DFT results

PBEsol gives hexagonal ScTi₆Nb [P6̄m2] an a-axis length of 5.884 angstrom, a length of lattice vector c of 4.670 angstrom, a crystal density of 5.041 g/cm³ and an average nearest-neighbour interatomic distance of 2.868 angstrom.
LDA predicts that In4PAs2Sb [P3m1] has a cell volume per atom of 28 Å³ per atom.
RPBE gives cubic MnFeNiAl [F4̄3m] a magnetization M of 1.0 μB per atom.
r2SCAN gives cubic Na₂AgInF₆ [Fm3̄m] a cell volume per atom of 17 Å³ per atom.
r²SCAN+rVV10 gives trigonal Ga₃B₃N₅As [P3m1] an a-axis length of 2.807 angstrom, a length of lattice vector c of 17.67 angstrom, a crystal density of 5.325 g/cm³, an average nearest-neighbour interatomic distance of 1.719 angstrom, a shortest N nearest-neighbour distance of 1.507 angstrom and a longest N–X distance (X = first-shell neighbor) of 1.708 angstrom.
r2SCAN predicts that orthorhombic InCu₂VF₇ [Imma] has a maximum atom-resolved spin moment of 2.560 μ_B.
PBE predicts that trigonal ScAlP₂ [P3m1] has a wavenumber of the lowest-lying optical phonon at the Brillouin zone centre (negative if imaginary) of 74.68 cm-1, a mean electronic dielectric constant ε_∞ of 8.788 and a directionally averaged long-wavelength refractive index of 2.965.
BLYP gives hexagonal Tl₂VCS [P6̄m2] a ΔE_f of 0.2 eV atom⁻¹.
r2SCAN gives rhombohedral TaSiC₂ [R3m] (in the unit cell of TiSiC₂) a density of electronic states g(E) within roughly 0.2 eV on either side of the Fermi level of 0.335 states/eV per atom, an average Fermi velocity of 4.110 10⁵ m/s, a VRH shear modulus G of 106.1 GPa, a Hill-averaged Young's modulus of 279.3 GPa, an elastic stiffness c11 of 452.3 GPa and an elastic stiffness c12 of 151.3 GPa.
PBE gives hexagonal ScInO₃ [P6₃/mmc] (remark: without LO-TO splitting) a maximum zone-center phonon frequency (no LO-TO splitting) of 612 cm-1.
PBE predicts that In2Ga3N2As3 [Imm2] (+1% uniaxial strain along [100], other dimensions held) has a strain energy per atom of 0.837 meV/atom and a stress along the uniaxial loading direction (positive for tension) of 1.338 GPa.
PET-OMAD-S+D3(BJ) (machine-learned potential) gives rhombohedral BiInSe₂Te [R3m] a wavenumber of the lowest-lying optical phonon at the Brillouin zone centre (negative if imaginary) of 48.24 cm-1.
r2SCAN gives tetragonal KLaZrTiO₆ [I4̄] ((001) biaxial strain, ε = +3%) a cell volume per atom of 13 Å³ per atom.
PET-OMat-S (machine-learned potential) gives tetragonal Ag₂InSb [P4/mmm] an elastic stiffness c44 of 4.13 GPa, a Voigt-Reuss-Hill Poisson ratio ν_VRH of 0.444, a polycrystalline P-wave velocity of 2.822 km/s, a S-wave velocity of the polycrystalline material of 0.899 km/s and an elastic-constant Debye temperature T_D of 108.5 K.
PBE gives monoclinic In₃GaN₄ [Pm] ((001) biaxial strain, ε = +1%) a calculated electronic band gap of 0.0 eV.
revTPSS gives monoclinic Ba₄ScNbSe₈ [C2/m] (remark: doubtful: it includes the strain energy of another functional's geometry) a ΔE_f of -1.7 eV atom⁻¹.
GFN1-xTB (tight binding) gives hcp Cu [P63/mmc] (-1% biaxial strain in the (0001) plane) (remark: without LO-TO splitting) a maximum zone-center phonon frequency (no LO-TO splitting) of 144 cm-1.
r2SCAN gives monoclinic Sn₃GeSi₂N₈ [Pm] ((100)-plane biaxial strain: +1.5%, cell clamped out of plane) an electron effective mass m* of 0.25 m_e.
PET-OMat-S (machine-learned potential) gives a sheet of MnGa2S4 (+0.75% biaxial strain in its plane) a strain energy per atom of 0.746 meV/atom and a mean in-plane stress (σ_xx + σ_yy)/2 (negative in compression) of 0.919 N/m.
PBEsol gives rhombohedral InGa [R3̄m] a ΔE_f of 0.1 eV atom⁻¹.
PBEsol predicts that CaCu5-type YCu₅ ((0001) biaxial strain, ε = -0.5%) has a cell volume per atom of 14 Å³ per atom. Measurements on unstrained YCu5 (P6/mmm) find a volume of 14.81 Å³/atom (diffraction).
PBE gives zircon-type bismuth vanadate (-2.4% strain applied along the [110] axis) a wavenumber of the lowest-lying optical phonon at the Brillouin zone centre (negative if imaginary) of 63.03 cm-1, a mean electronic dielectric constant ε_∞ of 5.698 and a directionally averaged long-wavelength refractive index of 2.387. Experimentally, unstrained BiVO4 (phase not stated) has a refractive index of 2.45 (at 670 nm, mean index).
PBE predicts that NaCl-type gallium nitride has a VRH shear modulus G of 140.7 GPa, a Hill-averaged Young's modulus of 345.6 GPa, an elastic stiffness c11 of 318.8 GPa, an elastic stiffness c12 of 158.3 GPa and an elastic stiffness c44 of 204.9 GPa. Measurements on GaN (P63mc) find a shear modulus of 118 GPa. Measurements on GaN (wurtzite, P63mc) find a Young's modulus of 287 GPa.
r2SCAN predicts that monoclinic Y₃Sc₄InN₈ [Pm] (remark: doubtful: it includes the strain energy of another functional's geometry) has a ΔE_f of -1.8 eV atom⁻¹.